Calculated properties

lithium superoxide [Fm-3m, No. 225] by r2SCAN → volume per atom 7.9 Å^3/atom; vs measured: volume = 8.59 Å³/atom (diffraction)